Simulation summary

NaMnSi2O6 (C2/c), spins alternating (001) planes
functional: HSE06 hybrid DFT
calculated energy gap: 2.96 eV

Pb₂FeNbO₆ (No. 225)
functional: HSE06 hybrid DFT
remark: not the ground state
calculated energy gap: 2.53 eV
observed: PbFe0.5Nb0.5O3 (perovskite, Cm): band gap 2.55 eV (powder, UV-Vis spectroscopy)

Pt₃Ni₄Cu (No. 139)
functional: rMS-RPBEl
calculated energy gap: 0.00 eV

Ga5AlN3As3 (P3m1)
functional: HSE06 hybrid DFT
calculated energy gap: 0.00 eV

Sr₂ScAgO₆ (No. 225)
functional: DD-r2SCANH
calculated energy gap: 1.59 eV

HfSTe (No. 39), [001], [010] shear strain component = +6.75%
functional: rev-vdW-DF2
calculated energy gap: 0.00 eV

Fe2Cr3Se8 (R3m)
functional: LAK
calculated energy gap: 0.00 eV

gamma-Si₃N₄ (No. 227)
functional: DD-RSH-CAM
calculated energy gap: 5.48 eV
observed: band gap 4.8 eV (cubic spinel, powder, soft X-ray absorption and emission spectroscopy)

Ba₂RuPbS₆ (No. 123)
functional: HSE06 hybrid DFT
calculated energy gap: 0.00 eV

ZrSeTe (No. 12), uniaxially strained by -1.6% along [010]
functional: HSE06+D3(BJ)
calculated energy gap: 0.00 eV

Mn₂Co₃Al (No. 65), uniaxially strained by -1% along [001]
functional: PBEsol+DMFT
calculated energy gap: 0.00 eV

MoAu₇ (No. 187)
functional: WC
calculated energy gap: 0.00 eV

CsNa2SbSe4 (I-42m), -0.8% uniaxial strain along [100]
functional: DD-r2SCANH
calculated energy gap: 3.44 eV

PuSi₂ (No. 191)
functional: r2SCAN meta-GGA
remark: not the ground state; doubtful: the cell isn't fully relaxed
calculated energy gap: 0.00 eV

gamma-MoNi₃
functional: DFT (PBEsol)
calculated energy gap: 0.00 eV

Ti4Te5S3 (Cm)
functional: DFT-LDA
calculated energy gap: 0.00 eV